First-principles data

As measured, AuGa2 (Fm-3m) has a volume of 18.57 Å³/atom (diffraction). We ran GGA-PBEsol on fluorite-type AuGa2 and found that its cell volume per atom is 19.2 Å3/atom.

When anti-ThCr2Si2-type Gd2BiO2 is calculated with LAK, the cell volume per atom is 21.8 Å3/atom.

We ran rev-vdW-DF2 on ZrWS2 (Pmm2) (-3% uniaxial strain along [010]) and found that its cell volume per atom is 15.9 Å3/atom.

When Ir2TlSi2 (No. 164) is calculated with GGA-PBEsol, the cell volume per atom is 16.8 Å3/atom.

When Ru3PtPdNi (No. 25) (ε_biax = +1% in the (001) plane) is calculated with GGA-PBE, the cell volume per atom is 14.0 Å3/atom.

We ran LDA on ordered Sn0.875Si0.125 (No. 156) (ε_biax = +1.5% in the (0001) plane) and found that its cell volume per atom is 31.8 Å3/atom.

We ran GGA-PBEsol on MgZn3O4 (Cm) (at 7.5 GPa) and found that its cell volume per atom is 11.3 Å3/atom.

We ran PET-OMat-S (machine-learned potential) on CuSn2 (No. 139) and found that its cell volume per atom is 22.1 Å3/atom.

When Cd2Sn2S3Te (No. 47) (external pressure of 1 GPa) is calculated with SevenNet-l3i5 (machine-learned potential), the cell volume per atom is 24.1 Å3/atom.

We ran PET-OMAD-S (machine-learned potential) on W2MoSi6 (C222) (+0.5% biaxial strain in the (100) plane) and found that its cell volume per atom is 13.4 Å3/atom.

In experiments on CO2 (Pa-3), the volume is 14.82 Å³/atom (150 K, diffraction). We ran PET-OMat-S (machine-learned potential) on CO2 (P63/mmc) and found that its cell volume per atom is 10.6 Å3/atom.

When W4S5Se3 (P3m1) (-1% biaxial strain in the (0001) plane) is calculated with PET-OMAD-S+D3(BJ) (machine-learned potential), the cell volume per atom is 17.1 Å3/atom.

We ran GGA-PBE on SnPbSi14 (No. 111) and found that its cell volume per atom is 22.4 Å3/atom.

When SrCaRu2O6 (No. 121) (ε_biax = -0.5% in the (001) plane) is calculated with SevenNet-l3i5 (machine-learned potential), the cell volume per atom is 12.1 Å3/atom.

When W2MoS6 (No. 156) is calculated with PET-MAD-S 1.6+D3(BJ) (machine-learned potential), the cell volume per atom is 17.8 Å3/atom.

When Ni7Si4 (No. 187) is calculated with rSCAN, the cell volume per atom is 11.2 Å3/atom.

Measurements on AlN (P63mc) find a volume of 10.43 Å³/atom (diffraction). We ran GGA-PBE on wurtzite AlN and found that its cell volume per atom is 10.7 Å3/atom.

We ran revPBE+D3(BJ) on MgPbS2 (No. 123) and found that its cell volume per atom is 22.1 Å3/atom.

When CdSnTe2 (No. 99) is calculated with r2SCAN+rVV10, the cell volume per atom is 32.8 Å3/atom.

As measured, HfH2 (I4/mmm) has a volume of 8.79 Å³/atom (diffraction). We ran r²SCAN on fluorite HfH2 (Fm-3m) and found that its cell volume per atom is 8.6 Å3/atom.

In experiments on AlBO3 (R-3c), the volume is 7.91 Å³/atom (diffraction). We ran GGA-PBE on calcite-type AlBO3 and found that its cell volume per atom is 8.1 Å3/atom.

Experimentally, SiC (24-layer polytype, R3m) has a volume of 10.37 Å³/atom (diffraction). We ran MACE-MPA-0 (machine-learned potential) on SiC (No. 8) and found that its cell volume per atom is 10.9 Å3/atom.

Experimentally, unstrained PbTiO3 (P4mm) has a volume of 12.63 Å³/atom (diffraction). We ran SCAN on tetragonal PbTiO3 (No. 99) (ε_[001] = +1.6%, uniaxial) (remark: doubtful: it relaxed to a cell whose proportions differ from the given one's by over 8%) and found that its cell volume per atom is 12.8 Å3/atom.

Measurements on Pd (Fm-3m) find a volume of 14.75 Å³/atom (diffraction). When Pd (No. 139) is calculated with AM05, the cell volume per atom is 14.7 Å3/atom.

We ran GGA-PBE on AlInGa2Sb4 (No. 6) (remark: doubtful: the k-mesh, or the interpolation on it, may be too coarse) and found that its cell volume per atom is 31.6 Å3/atom.

We ran r²SCAN on ordered Hf0.25Ti0.75O2 (No. 3) and found that its cell volume per atom is 10.7 Å3/atom.

We ran LDA on Ge2SbAlTe5 (P3m1) and found that its cell volume per atom is 26.5 Å3/atom.

We ran GGA-PBEsol on GaBP2 (No. 160) (ε_biax = -1.5% in the (0001) plane) and found that its cell volume per atom is 15.2 Å3/atom.

We ran PET-OMAD-S (machine-learned potential) on ordered Sn0.1Ge0.1Si0.8 (No. 160) (ε_biax = -0.75% in the (0001) plane) and found that its cell volume per atom is 21.3 Å3/atom.

As measured, unstrained TiO2 (Pbca) has a volume of 10.72 Å³/atom (diffraction). When brookite TiO2 (ε_biax = +1.6% in the (010) plane) is calculated with GFN1-xTB (tight binding), the cell volume per atom is 9.8 Å3/atom.

When Mg2Pt3O8 (No. 166) (ε_biax = +3% in the (10-10) plane) is calculated with MACE-MPA-0 (machine-learned potential), the cell volume per atom is 12.5 Å3/atom.

When SnSi5C6 (No. 156) (ε_[0001] = -2%, uniaxial) is calculated with PET-OMat-S (machine-learned potential), the cell volume per atom is 11.2 Å3/atom.